Calculated properties

When NpMn2 (Fd-3m) is calculated with DFT-LDA (remark: doubtful), the density of states within about 0.2 eV of the Fermi energy is 2.365 states/eV per atom and the largest on-site spin moment is 1.209 μ_B. When NpMn2 (Laves phase, Fd-3m) is measured, the ordered moment is 0.3 μB (polycrystal, for Np, 5 K, approximate, in applied field, neutron diffraction).
When ScRhGaAl4 (P4/mmm) is calculated with r2SCAN meta-GGA, the density of states within about 0.2 eV of the Fermi energy is 0.262 states/eV per atom, the Hill shear modulus is 70.90 GPa, the polycrystalline Young's modulus (Hill) is 174.6 GPa, the C11 is 224.5 GPa, the C12 is 36.69 GPa and the C13 is 62.03 GPa.
We ran AM05 on Co3Pt2 (P-3m1) (+1.5% equibiaxial strain in (0001), other strain components zero) and found that its density of states within about 0.2 eV of the Fermi energy is 1.054 states/eV per atom, its degree of spin polarisation around E_F is -40.32 % and its largest on-site spin moment is 1.853 μ_B.
When PdSi2 (Fm-3m) is calculated with HSE06 hybrid DFT, the density of states within about 0.2 eV of the Fermi energy is 0.237 states/eV per atom and the Fermi velocity averaged over the Fermi surface is 9.759 10⁵ m/s.
We ran HSE06 hybrid DFT on TaCo3Si5 (I-4m2) and found that its density of states within about 0.2 eV of the Fermi energy is 0.227 states/eV per atom.
When MoCu2Al (P4/mmm) is calculated with r²SCAN+SOC, the density of states within about 0.2 eV of the Fermi energy is 0.266 states/eV per atom.
When HfTaGaC (P-3m1) is calculated with WC, the density of states within about 0.2 eV of the Fermi energy is 0.285 states/eV per atom.
When Zr3TaC2N2 (R-3m) (+2% biaxial strain in the (0001) plane, other dimensions held) is calculated with r2SCAN meta-GGA, the density of states within about 0.2 eV of the Fermi energy is 0.300 states/eV per atom, the strain energy is 18.22 meV atom⁻¹ and the mean in-plane stress σ_∥ (positive = tensile) is 11.76 GPa.
When Sc4CoNi3 (Pmm2) is calculated with vdW-DF3-opt2, the density of states within about 0.2 eV of the Fermi energy is 0.809 states/eV per atom.
We ran DFT-LDA on Mn3Si (Fm-3m) and found that its density of states within about 0.2 eV of the Fermi energy is 1.220 states/eV per atom, its Fermi velocity averaged over the Fermi surface is 1.727 10⁵ m/s, its degree of spin polarisation around E_F is 45.98 % and its largest on-site spin moment is 1.617 μ_B. When Mn3Si (Fm-3m) is measured, the ordered moment is 1.72 μB (single crystal, for Mn, single-crystal neutron diffraction).
When ZrCo3Ge4 (Pm) is calculated with DFT (PBEsol), the density of states within about 0.2 eV of the Fermi energy is 0.637 states/eV per atom.
We ran MS2 on GeSe2 (P-3m1) and found that its density of states within about 0.2 eV of the Fermi energy is 0.176 states/eV per atom and its Fermi velocity averaged over the Fermi surface is 2.691 10⁵ m/s.